Simulation summary

Crystal & Symmetry & lab value & Functional & Energy above hull [meV/atom] & Cohesive energy [eV/atom] & Density [g/cm³] & Formation energy with spin-orbit coupling [eV/atom] \\
\hline
indium monotelluride & R-3m & InTe (I4/mcm): formation enthalpy = -71.2 kJ/mol (298.15 K, direct synthesis in a calorimetric bomb); InTe (tetragonal, I4/mcm): density = 6.29 g/cm³ & r2SCAN+rVV10 & 0.0 & 3.01 & 5.60 & -0.431 \\